Calculated properties

HfSn2SiO8 (Immm)
functional: PBEsol
calculated band gap: 2.08 eV

Al3BN4 (Imm2, orthorhombic)
functional: HSE06
calculated smallest direct gap: 4.317 eV

V2MoS4Se2 (P3m1, trigonal)
functional: rev-vdW-DF2
volume: 18.7 Å³ per atom

Si3C2Sn (P3m1, trigonal), ε_biax = +1.5% in the (0001) plane
functional: r²SCAN
lattice constant a: 3.526 Å
lattice constant c: 17.44 Å
density: 4.014 g/cm³
mean distance to the nearest neighbour: 2.033 Å
shortest distance from Sn to its first shell of neighbours: 2.175 Å
longest distance from Sn to its first shell of neighbours: 2.212 Å

Ru2Hf2C3 (C2/m), +0.75% uniaxial strain along [001]
functional: r²SCAN
lattice constant a: 10.61 Å
lattice constant b: 3.223 Å
lattice constant c: 5.380 Å
density: 11.33 g/cm³
mean distance to the nearest neighbour: 2.115 Å
shortest distance from Hf to its first shell of neighbours: 2.263 Å

TiMo3S2Te6 (P3m1), at 3 GPa
functional: rSCAN
calculated band gap: 0.00 eV

Fr2AsOF5 (I4mm, tetragonal), -1.6% strain applied along the [110] axis
functional: MVS
remark: doubtful
hole mass (harmonic mean over directions): 3.317 m_e

V3Pd7 (C2/m), spins ferromagnetic
functional: r²SCAN
lattice constant a: 13.99 Å
lattice constant b: 3.899 Å
lattice constant c: 5.477 Å
density: 10.19 g/cm³
mean distance to the nearest neighbour: 2.699 Å
β of the conventional cell: 101.8 °

scheelite-type CaMoO4 (I4_1/a, tetragonal), ε_biax = -0.8% in the (100) plane
functional: PBEsol
remark: doubtful
hole mass (harmonic mean over directions): 2.058 m_e

VW3O8 (Immm, orthorhombic), -1.2% strain applied along the [001] axis
functional: r²SCAN
net moment: 0.07 μB per atom

Mn2InTaO6 (R3, rhombohedral)
functional: HISS
calculated smallest direct gap: 4.942 eV

Cs2KInF4 (Cm, monoclinic)
functional: SevenNet-0 (machine-learned potential)
volume: 26.3 Å³ per atom

La2Ni4P3 (I-4m2, tetragonal)
functional: HSE06
lowest optical phonon at the zone centre (negative if imaginary): 82.50 cm⁻¹

AgCuIn2S4 (P1, triclinic)
functional: PBEsol
energy relative to the I-42m order: 28.93 meV/atom

CuMgAlSe3 (Cm, monoclinic)
functional: PBEsol
volume: 22.8 Å³ per atom

γ-MoC (P-6m2)
functional: WC
density of states within about 0.2 eV of the Fermi level: 0.213 states/eV per atom
mean Fermi velocity: 5.674 10⁵ m/s

SnZnSe2 (P3m1, trigonal)
functional: PET-OMAD-S (machine-learned potential)
remark: doubtful: it includes the strain energy of another functional's geometry
energy of formation: -0.38 eV per atom

EuCuAs (I4_1md, tetragonal)
functional: TASK
density of states within about 0.2 eV of the Fermi level: 1.426 states/eV per atom
spin polarisation near the Fermi level: 99.91 %
largest spin moment on one atom: 6.493 μB
measured: EuCuAs (P63/mmc): ordered moment 6.95 μB (for Eu, at 1.5 K, by neutron diffraction, on a powder)

TiZr2S5Se (Cm, monoclinic), -2.25% (001) biaxial strain, out-of-plane dimension fixed
functional: HSE06+D3(BJ)
calculated smallest direct gap: 1.216 eV
median energy of the optical transitions: 3.914 eV

PbTaNbO6 (P-1, triclinic), P-1-ordered, unlike-pair fraction 33%
functional: PBEsol
remark: doubtful: it relaxed to a cell whose proportions differ from the given one's by over 8%
energy of formation: -2.52 eV per atom

CaLaAuZn (F-43m, cubic)
functional: PET-OMAD-S (machine-learned potential)
shear modulus (Hill average): 25.81 GPa
Young's modulus (Hill average): 67.22 GPa
elastic constant C11: 83.78 GPa
elastic constant C12: 42.99 GPa
elastic constant C44: 30.21 GPa
Poisson's ratio (Hill average): 0.302

CrNi6Bi (P4/mmm, tetragonal)
functional: r²SCAN
remark: doubtful
net moment: 0.65 μB per atom

Cr2FeGa (F-43m, cubic)
functional: PBEsol
remark: doubtful
density of states within about 0.2 eV of the Fermi level: 0.868 states/eV per atom
mean Fermi velocity: 1.926 10⁵ m/s
spin polarisation near the Fermi level: -78.26 %
shear modulus (Hill average): 89.65 GPa
Young's modulus (Hill average): 235.0 GPa
elastic constant C11: 288.2 GPa

RhCuO3 (C2/m), on the lattice of CoCuO3
functional: TASK
calculated band gap: 0.00 eV

Sn2HfF8 (C2/m, monoclinic), ε_biax = -1.5% in the (001) plane
functional: HSE06
calculated smallest direct gap: 5.098 eV

BiF3 (P63/mmc), at 10 GPa
functional: HSE06
volume: 12.1 Å³ per atom
measured: BiF3 (Fm-3m) at ambient pressure: volume 12.10 Å³/atom (295 K, diffraction)

BaCeCo2O6 (P4/mmm, tetragonal), under 4 GPa pressure
functional: PBEsol
remark: doubtful
largest spin moment on one atom: 0.916 μB

Sr4PbS5 (I4/m, tetragonal)
functional: r²SCAN
volume: 27.5 Å³ per atom

BaPtZn3 (Pm-3m, cubic)
functional: PBEsol
bulk modulus: 72 GPa

Ag2FeGeSe4 (Pmn2_1, orthorhombic)
functional: HSE06
remark: not the ground state
net moment: 0.50 μB per atom

LaNi3PtGa6 (Amm2, orthorhombic)
functional: PBEsol
energy of formation: -0.58 eV per atom

MgSe2 (Pa-3, cubic), constrained to the MgTe2 lattice
functional: rSCAN
mean electron mass: 0.67 electron masses